Crystal  Space group  Theory  E_f [eV atom⁻¹]  expt.
wurtzite-derived Mg2SbN3  -  r²SCAN  -0.53  -
Sn5Te7  C2/m, #12  GGA-PBEsol  -0.17  -
Cu2InGaTe4  I-4, #82  HSE06  -0.42  -
Y3Au  Pnma, #62  r²SCAN  -0.51  -
Li6ZnGa2  Cmcm  r²SCAN  -0.26  -
BaMg(CO3)2  R-3c, #167  HSE06  -2.24  formation enthalpy -2351 kJ/mol (298.15 K, temperature dependence of the solubility product)
Nd3Mg4Ga4  Immm  r²SCAN  -0.53  -
Ta4AlGe  I422, #97  r²SCAN  -0.31  -